DFT results

[PBE+D3(BJ)] ZrPtS4 (P2/m), -3% biaxial strain in the (100) plane: cell volume per atom = 19.0 Å^3/atom
[PBEsol] ordered Ga0.5Al0.5As0.5Sb0.5 (R3m, No. 160), +1% uniaxial deformation along [0001]: cell volume per atom = 25.9 Å^3/atom
[r2SCAN] B6N5As (Cm, No. 8): cell volume per atom = 7.1 Å^3/atom
[PBE] silicon(IV) oxide (C2/c, No. 15), +0.8% (010) biaxial strain: cell volume per atom = 15.8 Å^3/atom [measured: unstrained SiO2 (C2/c): volume 17.22 Å³/atom (diffraction)]
[PET-MAD-S 1.6 (machine-learned potential)] Na2NCl (P-6m2, No. 187): cell volume per atom = 19.0 Å^3/atom
[PBEsol] Mg2Cu (Fddd, No. 70), -2% uniaxial deformation along [010]: cell volume per atom = 17.5 Å^3/atom [measured: unstrained Mg2Cu (Fddd): volume 18.22 Å³/atom (diffraction)]
[PBE] sodium yttrium tetrafluoride (R-3m, No. 166), +1.5% uniaxial deformation along [0001]: cell volume per atom = 14.5 Å^3/atom
[PET-OMAD-S (machine-learned potential)] Ti2InC MAX phase, +1.5% (11-20) biaxial strain: cell volume per atom = 15.0 Å^3/atom
[r²SCAN+rVV10] calcium dihydride (Fm-3m, No. 225): cell volume per atom = 13.1 Å^3/atom [measured: CaH2 (Pnma): volume 12.23 Å³/atom (293 K, diffraction)]
[PBE] titanium orthosilicate (F-43m, No. 216), +1.5% (001) biaxial strain: cell volume per atom = 21.1 Å^3/atom
[PET-OMAD-S (machine-learned potential)] zirconium(IV) silicate (R-3m, No. 166), under 8 GPa pressure: cell volume per atom = 20.9 Å^3/atom [measured: ZrSiO4 (I41/amd) at ambient pressure: volume 10.90 Å³/atom (diffraction)]
[MACE-MPA-0 (machine-learned potential)] ordered InP0.6Sb0.4 (Cm, No. 8): cell volume per atom = 30.0 Å^3/atom
[r2SCAN] ZrCoBi (F-43m): cell volume per atom = 19.7 Å^3/atom
[PET-MAD-S 1.6 (machine-learned potential)] Mo3Si5C8 (P3m1, No. 156), +1.5% (0001) biaxial strain: cell volume per atom = 11.5 Å^3/atom
[MACE-MPA-0 (machine-learned potential)] ordered Hf0.5Zr0.5O2 (P21, No. 4), -1.5% (010) biaxial strain: cell volume per atom = 11.3 Å^3/atom
[PET-OMat-S (machine-learned potential)] Hg6SSe5 (P3m1): cell volume per atom = 30.2 Å^3/atom
[LDA] ordered Si0.375Ge0.625 (P-43m, No. 215): cell volume per atom = 21.5 Å^3/atom
[LDA] ReSeO6 (P6/mmm, No. 191), under 3 GPa pressure: cell volume per atom = 13.7 Å^3/atom
[PBE] CaCdHg6S8 (P-42m), at 4 GPa: cell volume per atom = 25.6 Å^3/atom
[PBE] tetragonal lead(II) titanate (P4mm, No. 99) (remark: doubtful: it relaxed to a cell whose proportions differ from the given one's by over 8%): cell volume per atom = 14.1 Å^3/atom [measured: volume 12.63 Å³/atom (diffraction)]
[PBE+U] K2BaCo2F8 (R-3m, No. 166): cell volume per atom = 17.9 Å^3/atom
[LDA] YIn2N3 (P-3m1, No. 164): cell volume per atom = 12.8 Å^3/atom
[r2SCAN] potassium metasilicate (Cmc21, No. 36) (remark: doubtful): cell volume per atom = 16.5 Å^3/atom [measured: K2SiO3 (P21/c): volume 16.80 Å³/atom (diffraction)]
[PBE+U] Ag2Cr3SbO8 (R-3m, No. 166): cell volume per atom = 12.6 Å^3/atom